{"formula": "Mn2Fe3Ni7", "sg": "Fmmm, #69", "case": "-0.5% (001) biaxial strain", "xc": "r²SCAN", "magnetization M [μB per atom]": 1.7}
{"formula": "CuScO2", "sg": "P-6m2, #187", "case": "P = 2.5 GPa", "xc": "GGA-PBE", "cell volume per atom [A^3/atom]": 12, "experiment": "CuScO2 (P63/mmc) at ambient pressure: volume 12.78 Å³/atom (11 K, diffraction)"}
{"formula": "La2CoSnO6", "sg": "Fm-3m, #225", "case": "P = 2.5 GPa", "xc": "r²SCAN", "magnetization M [μB per atom]": 0.3}
{"formula": "MgZnO2", "sg": "P3m1", "case": "+0.8% uniaxial strain along [0001]", "xc": "GGA-PBE", "cell parameter a [Å]": 3.292, "length of lattice vector c [Å]": 5.249, "ρ_calc [g/cm3]": 4.101, "mean nearest-neighbour distance [Å]": 1.997, "minimum first-shell coordination distance d_min of Mg [Å]": 1.986, "longest center-to-vertex distance in the Mg coordination polyhedron [Å]": 2.006}
{"formula": "InGaZnO4", "sg": "R3m, #160", "case": "+1.5% (0001) biaxial strain", "xc": "r²SCAN", "remark": "doubtful", "directionally averaged hole effective mass (harmonic mean) [mₑ]": 1.227}
{"formula": "MoTiSe3Te", "case": "nanosheet, at the lattice parameters of ZrTiSe3Te", "xc": "GGA-PBEsol", "N(E) within ~0.2 eV of E_F [states/eV per atom]": 0.695}
{"formula": "TaNb3As2P2", "sg": "Cm, #8", "xc": "PET-OMat-S (machine-learned potential)", "lowest zone-center optical phonon frequency (negative if imaginary) [cm^-1]": 119.7}
{"formula": "MgHgSeTe", "sg": "Pmm2, #25", "xc": "GGA-PBEsol", "remark": "doubtful: it includes the strain energy of another functional's geometry", "formation energy per atom [eV atom⁻¹]": -0.6}
{"formula": "CdSnSSe", "sg": "P4/mmm, #123", "case": "P = 3 GPa", "xc": "GGA-PBE", "cell volume per atom [A^3/atom]": 23}
{"formula": "TiSe2", "case": "nanosheet, under an in-plane biaxial strain of +0.5%", "xc": "PET-OMat-S (machine-learned potential)", "energy difference ΔE with respect to the unstrained lattice [meV/atom]": 0.380, "average in-plane stress σ_2D (+ tensile, − compressive) [N/m]": 0.336}
{"formula": "AuGaAl2Sb4", "sg": "Cm, #8", "xc": "r²SCAN", "mean Au-site bond distance (CN = 4) [Å]": 2.676}
{"formula": "C7Si5", "sg": "P3m1", "xc": "GGA-PBE", "ρ_calc [g/cm3]": 3.065, "mean nearest-neighbour distance [Å]": 1.765, "cell parameter a [Å]": 2.861, "length of lattice vector c [Å]": 17.16, "mean C-site bond distance (CN = 4) [Å]": 1.747}